Calculated properties

Task: estimate the r2SCAN+rVV10 result for tetragonal Bi$_{2}$PrO$_{4}$I (space group P4/mmm).
Answer: volume 19.1 Å³ per atom
Experiment gives it a volume of 18.94 Å³/atom (diffraction).

Q: What does r2SCAN+U+rVV10 give for hexagonal TiCsBr$_{3}$ (space group P6$_{3}$/mmc)?
A: The volume is 32.3 Å³ per atom.
Measurements on it find a volume of 32.27 Å³/atom (diffraction).